First-principles data

| formula | symmetry | case | theory | remark | result | measured |
|---|---|---|---|---|---|---|
| CoNi3Si8 | #47 | +1.5% biaxial strain in the (001) plane, other dimensions held | PET-OMat-S (machine-learned potential) | - | energy relative to the unstrained structure 5.841 meV/atom; mean in-plane stress σ∥ (positive = tensile) 4.683 GPa | - |
| TiNiSi2 | P4/mmm | - | r2SCAN | - | electronic DOS in a window of about ±0.2 eV centered on the Fermi energy 0.458 states/eV per atom; mean carrier speed at the Fermi energy 4.238 10⁵ m/s | - |
| Ga3InP4 | #156 | - | PBEsol | - | volume 21.4 Å^3/atom | - |
| delta-Pd2Al3 | #164 | -3% biaxial strain in the (11-20) plane | PBEsol | doubtful | energy relative to the unstrained structure 26.05 meV/atom | - |
| InAl3P2As2 | Pmm2 | -1.6% uniaxial strain along [100] | PBE | - | directionally averaged hole effective mass (harmonic mean) 0.250 mₑ; energy relative to the unstrained structure 2.014 meV/atom; stress along the uniaxial loading direction (positive for tension) -1.716 GPa | - |
| Hf2SnO6 | #164 | - | HSE06@PBE | - | computed Eg 4.12 eV | - |
| GePbC | P3m1 | - | PBEsol | - | volumetric mass density 8.425 g cm⁻³; average nearest-neighbour interatomic distance 2.221 Å; lattice parameter a 3.334 Å; lattice parameter c 11.96 Å; first-shell ⟨d⟩ at the Pb site 2.268 Å | - |
| SnSi3CGe3 | #8 | - | GFN1-xTB (tight binding) | - | volume 20.2 Å^3/atom | - |
| PdSe2 | #194 | - | vdW-DF-C09 | - | formation energy -0.03 eV/atom | - |
| LiMg2O4 | Imma | - | PBEsol | - | formation energy -1.57 eV/atom | - |
| Cs2LiVP2 | #72 | - | PBE | - | formation energy -0.55 eV/atom | - |
| zincblende GaSb | - | - | PBE | - | volumetric mass density 5.300 g cm⁻³; average nearest-neighbour interatomic distance 2.691 Å; lattice parameter a 6.214 Å; shortest Ga–X distance (X any atom) 2.691 Å | density 5.6137 g/cm³ (single crystal, 298 K), a = 6.096 Å (300 K) |
| LaNiAl2 | Cmmm | -0.75% biaxial strain in the (001) plane | PBEsol | - | volume 19.6 Å^3/atom | - |
| Cs2AgYI6 | #225 | - | PBEsol | - | volumetric mass density 4.849 g cm⁻³; average nearest-neighbour interatomic distance 3.208 Å; lattice parameter a 11.88 Å; mean distance d_avg of the 2 nearest atoms from the I site 2.970 Å | - |
| Sb2Se | Cmce | at 6 GPa | r2SCAN | - | electronic DOS in a window of about ±0.4 eV centered on the Fermi energy 0.458 states/eV per atom | - |
| Pb2SSe | #25 | - | PBE | - | lattice parameter a 4.314 Å; cell parameter along the b axis 6.110 Å; lattice parameter c 4.356 Å; volumetric mass density 7.600 g cm⁻³; average nearest-neighbour interatomic distance 2.968 Å | - |
| ullmannite (NiSbS) | - | +0.8% biaxial strain in the (001) plane | MACE-MPA-0 (machine-learned potential) | - | volume 17.8 Å^3/atom | unstrained NiSbS (P213): volume 16.95 Å³/atom (diffraction) |
| HfTi2ZrSi4 | #47 | on the lattice of HfTi2VSi4 | optB86b-vdW | - | electronic DOS in a window of about ±0.2 eV centered on the Fermi energy 0.509 states/eV per atom | - |
| In3GaSe2S2 | P3m1 | -1.2% biaxial strain in the (0001) plane | PBE+D3(BJ) | - | volume 26.0 Å^3/atom | - |
| TaMnFe | #38 | -3% uniaxial strain along [100] | PBEsol | - | electronic DOS in a window of about ±0.4 eV centered on the Fermi energy 1.299 states/eV per atom; spin polarization near EF -2.16 %; max. atomic spin moment ms 0.556 Bohr magnetons; energy relative to the unstrained structure 12.72 meV/atom; stress along the uniaxial loading direction (positive for tension) -10.78 GPa | - |
| In2GaSbAs2 | #156 | -0.8% uniaxial strain along [0001] | SevenNet-0 (machine-learned potential) | - | energy relative to the unstrained structure 0.313 meV/atom; stress along the uniaxial loading direction (positive for tension) -0.420 GPa | - |
| Hg2ClI | #107 | - | r2SCAN+D3(BJ) | without LO-TO splitting | highest-frequency Γ mode without LO–TO splitting 245 cm^-1 | - |
| α-cristobalite SiO2 | #92 | - | r2SCAN | - | relative energy vs. the Ama2 polymorph -0.170 meV/atom | - |
| Na4RuIrO6 | #5 | +1.5% uniaxial strain along [100], other dimensions held | MACE-MPA-0+D3(BJ) (machine-learned potential) | - | energy relative to the unstrained structure 1.450 meV/atom; stress along the uniaxial loading direction (positive for tension) 2.698 GPa | - |
| Zn6As3BrCl2 | P31m | - | r2SCAN+D3(BJ) | - | formation energy -0.50 eV/atom | - |
| Ga6PAs2Sb3 | #6 | -0.75% uniaxial strain along [001] | PBE | - | energy relative to the unstrained structure 0.496 meV/atom; stress along the uniaxial loading direction (positive for tension) -0.710 GPa | - |
| nickeline (NiAs) | #194 | at 2.5 GPa | PBEsol | - | frequency of the lowest Γ-point optical mode (negative values denote imaginary frequencies) 121.2 cm^-1 | - |
| zinc-blende GaAs | F-43m | - | rSCAN | - | computed Eg 0.92 eV | band gap 1.42 eV (sphalerite, 298 K) |
| WMoS3Se | Cm | -2% biaxial strain in the (100) plane | PET-MAD-S 1.6+D3(BJ) (machine-learned potential) | - | volume 17.9 Å^3/atom | - |
| NaBiO3 | #161 | started as Cc | HSE06@PBE | - | computed lowest direct bandgap 1.424 eV | - |
| Pb2NiN2 | #139 | - | MACE-MPA-0 (machine-learned potential) | - | volume 16.8 Å^3/atom | - |
| ZrTiSi2 | Cmmm | - | LAK | - | electronic DOS in a window of about ±0.2 eV centered on the Fermi energy 0.544 states/eV per atom | - |